According to r2SCAN, the Ba-Au-In-Sn compound BaAuIn2Sn (space group Imm2, #44) has a volume of 28.1 Å³ per atom.
According to r2SCAN+U+rVV10, (NH4)3KCu2Cl8·4H2O (space group P-4) has a volume of 11.5 Å³ per atom.
At the r2SCAN level, the Sc-Zr-Ag compound ScZrAg (space group Cmcm, #63) shows a volume of 21.1 Å³ per atom.
Measurements on K2ReBr6 (Fm-3m) find a volume of 31.65 Å³/atom (diffraction). At the r2SCAN+rVV10 level, potassium rhenium bromide (K2ReBr6) (space group C2/m, #12) shows a volume of 30.4 Å³ per atom.